DFT results

- YAlO₃ (yttrium orthoaluminate) (#160): HSE06@PBE calculated band-gap energy 3.5 eV
- Fe₃IrPt₃Ni (#10): LDA calculated band-gap energy 0.0 eV
- MoO₃ (molybdenum trioxide) (#63), uniaxially strained by -2.4% along [001]: rev-vdW-DF2 (remark: doubtful: the gap is so narrow that the bands may be crossed or inverted) calculated band-gap energy 0.1 eV [observed: unstrained MoO3 (orthorhombic alpha-MoO3, Pnma): band gap = 3.2 eV]
- β-quartz silica, [11̄00] axis strained by -4.5%, remaining dimensions unchanged: GGA-PBEsol calculated band-gap energy 5.6 eV [observed: unstrained SiO2 (amorphous): band gap = 8.8 eV (photoconductivity threshold taken as the gap)]
- Co₅Ag₆Cu (#156), under biaxial strain of -2.4% in the (101̄0) plane: r²SCAN calculated band-gap energy 0.0 eV
- LiBiO₃ (lithium bismuthate) (#167), at the lattice parameters of LiNbO₃: HSE calculated band-gap energy 2.4 eV [observed: unstrained LiBiO3 (Pccn): optical gap = 1.63 eV (diffuse reflectance)]
- HfSiO₄ (hafnium silicate) (#46), uniaxially strained by +1% along [100]: r²SCAN calculated band-gap energy 5.1 eV [observed: unstrained HfSiO4 (amorphous): band gap = 6.0 eV]
- ZrSiC2 (R3m), +2.25% uniaxial strain along [0001]: HSE06@PBE calculated band-gap energy 1.7 eV
- 4H-GeC (P63mc): LDA+SOC calculated band-gap energy 2.1 eV
- Ca2TiMnO6 (Fm-3m), on the lattice of Sr2TiMnO6: PBE+U calculated band-gap energy 1.2 eV
- ZrW₃TiC₅ (#160), under biaxial strain of +1.2% in the (0001) plane: r²SCAN calculated band-gap energy 0.0 eV
- ordered Ba₀.₅Sr₀.₅TiO₃ (#8): HSE calculated band-gap energy 3.8 eV [observed: Ba0.5Sr0.5TiO3 (alloy, Pm-3m): optical gap = 3.2 eV (film, spin-coated at 8000 rpm on Si, annealed at 850 C, Tauc plot from reflectance)]
- Ba₂TiNbS₆ (#164): revPBE calculated band-gap energy 0.0 eV
- defect chalcopyrite mercury gallium selenide, uniaxially strained by +1.5% along [001]: LDA calculated band-gap energy 0.8 eV [observed: unstrained HgGa2Se4 (defect chalcopyrite, I-4): band gap = 1.95 eV (298 K)]
- HgSc2S4 (P-42m): HSEsol calculated band-gap energy 2.3 eV
- Na3F2Cl (C2/c): r²SCAN calculated band-gap energy 5.8 eV
- BiAlO₃ (#160), uniaxially strained by -0.75% along [112̄0]: GLLB-SC calculated band-gap energy 4.9 eV
- La₂NiSnO₆ (#14), FM state: PBE0 calculated band-gap energy 5.1 eV
- FeRu (#123), [100] axis strained by +1%, remaining dimensions unchanged: GGA-PBEsol (remark: doubtful) calculated band-gap energy 0.0 eV
- BiAsO₄ (bismuth arsenate) (#82), at 0.5 GPa: HSE calculated band-gap energy 4.6 eV
- SbI₃ (antimony triiodide) (#173), [112̄0] axis strained by -3.6%, remaining dimensions unchanged: r2SCAN+D3(BJ) calculated band-gap energy 1.7 eV [observed: unstrained SbI3 (R-3): band gap = 2.2 eV]
- BaSrMnWO₆ (#216): r²SCAN calculated band-gap energy 0.4 eV
- Mg₂HgSe₂S (#36): r²SCAN calculated band-gap energy 2.0 eV
- ordered Ba₀.₅Sr₀.₅ZrO₃ (#25), uniaxially strained by +1.5% along [001]: PBEsol0 calculated band-gap energy 5.6 eV
- CuPt-ordered In₀.₅Ga₀.₅As: HSE calculated band-gap energy 0.5 eV [observed: In0.5Ga0.5As (alloy): band gap = 0.8 eV (polycrystal, 100 K, direct, n = 5e16 to 2.5e18 cm-3, photoconductivity)]
- YGaN₂ (#166), at the lattice parameters of YInN₂: PBE0@PBE calculated band-gap energy 2.6 eV
- WMoTe4 (P-6m2), +1.6% uniaxial strain along [1-100]: PBE0@PBE calculated band-gap energy 1.7 eV
- CaF₂ (calcium fluoride) (#62): HSE06@PBE calculated band-gap energy 9.6 eV [observed: CaF2 (fluorite, Fm-3m): band gap = 12.0 eV]
- Cd₂NF (#166): RPBE calculated band-gap energy 0.0 eV [observed: Cd2NF (alloy, Fm-3m): optical gap = 2.48 eV (298 K, UV-vis diffuse reflectance)]
- CoNi₃Ge₂Si₂ (#6), +2.25% equibiaxial strain in (001), other strain components zero: GGA-PBEsol calculated band-gap energy 0.0 eV
- ordered Sn₀.₅Ge₀.₅O₂ (#65): LAK calculated band-gap energy 1.9 eV
- GaScBN3 (P3m1), on the lattice of GaAlBN3: PBEsol0 calculated band-gap energy 4.5 eV